triclinic BiSb3P4Se4 (P1) / B3PW91 / theoretical band gap: 1.6 eV
rhombohedral germanium diselenide (R-3m), on the lattice of HfSe2 / LDA / theoretical band gap: 0.0 eV; vs lab value: unstrained GeSe2 (amorphous): optical gap = 2.18 eV (298 K, Tauc gap)
cubic LaSn (Pm-3m) / HSEsol+SOC / theoretical band gap: 0.0 eV
hexagonal YCoGe (P6_3/mmc) / r2SCAN (remark: doubtful: it relaxed to a cell whose proportions differ from the given one's by over 8%) / theoretical band gap: 0.0 eV; vs lab value: YCoGe (Pnma): band gap = 0 eV (a metal, no gap)
MoPt2-type VNi2, +1.2% biaxial strain in the (001) plane / HSE06 / theoretical band gap: 0.0 eV
tetragonal vanadium digermanide (I4/mmm) / vdW-DF3-opt1 / theoretical band gap: 0.0 eV
rhombohedral Mg3SnSeTe3 (R3m) / HSE06 / theoretical band gap: 0.6 eV
FeIr2Ge (Fm-3m) / LDA / theoretical band gap: 0.0 eV
PtGe (P63/mmc) / HSE06 / theoretical band gap: 0.0 eV; vs lab value: PtGe (phase not stated): band gap = 0 eV (a metal, no gap)
B2 MgY (Pm-3m) / r2SCAN / theoretical band gap: 0.0 eV
monoclinic Ti5Se3S (Cm) / r2SCAN / theoretical band gap: 0.0 eV
monoclinic W16AgAu (C2/m) / HSE06 / theoretical band gap: 0.0 eV